A neutral In-on-Sb antisite defect (In_Sb) (next to 3 B) in monoclinic InB4Sb5 (space group Cm) (cell size N_atoms = 30) was studied in HSE06, where its density of states within about 0.4 eV of the Fermi level equals 0.114 states/eV per atom.
Within ωB97X, substitutional Ga on the Sn site (Ga_Sn) in perovskite CdSnO3 (site fraction 1/8) (remark: doubtful: the moment doesn't fit the electron count, so bands are partly filled on this k-mesh) is found to have a calculated widest gap near the Fermi level of 3.147 eV, a calculated gap between filled and empty levels of 0.000 eV, a net spin moment of the cell of 0.750 μB and a largest spin moment on one atom of 0.162 μB. In the lab, undoped CdSnO3 (Pnma) shows an optical gap of 3.0 eV (at an unstated temperature).
tetragonal Sr2MnO3F(100) (space group P4/nmm) (9.5-Å-thick slab) was studied in r²SCAN (remark: not the ground state), where its surface energy equals 0.92 J/m2.
Within vdW-DF3-opt1, monoclinic SrCa5S6(010) (space group C2/m) (6.0-Å-thick slab) is found to have an electron affinity of 2.99 eV.
Within DD-RSH-CAM, a neutral Sr vacancy (12-fold site) in Sr3P2 (space group P-3m1) (30-atom cell) (remark: doubtful: the moment doesn't fit the electron count, so bands are partly filled on this k-mesh) is found to have a calculated widest gap near the Fermi level of 0.836 eV, a calculated gap between filled and empty levels of 0.000 eV, a net spin moment of the cell of 1.5 μB and a largest spin moment on one atom of 0.115 μB.
Substitutional Mn on the Mo site (Mn_Mo) (next to 6 Al and 8 Mo) in tetragonal Mo4Al3 (space group I4/mmm) (site fraction 1/20) was studied in r²SCAN+rVV10, where its density of states within about 0.4 eV of the Fermi level equals 0.507 states/eV per atom.
monoclinic La3Au2Si4 (space group C2/m) was studied in optB88-vdW (remark: doubtful: it includes the strain energy of another functional's geometry), where its formation energy equals -0.79 eV/atom.
Within optB88-vdW, monoclinic Ba2Zn3In2 (space group C2/m) is found to have a density of states within about 0.4 eV of the Fermi level of 0.673 states/eV per atom.
zircon-type ZrSiO4 was studied in r²SCAN0, where its calculated widest gap near the Fermi level equals 7.617 eV and its calculated gap between filled and empty levels equals 7.617 eV. Experimentally, it has a band gap of 6.5 eV (body-centred tetragonal, approximate).
Within HLE16, hexagonal LiBa2CuP2(11-20) (space group P-6m2) (8.6-Å-thick slab) is found to have an electron affinity of 1.86 eV.
Within Stillinger-Weber (force field), monoclinic ordered ZnSe0.2Te0.8 (space group Cm) (remark: without LO-TO splitting) is found to have a highest zone-center phonon frequency of 305 cm-1.
Within LDA, a slab model of the (0001) surface of Ti2W3 (≈9-Å-thick layer, film plane {111} in the underlying cubic frame, outermost Ti exchanged for Al) is found to have a density of states within about 0.2 eV of the Fermi level of 1.060 states/eV per atom.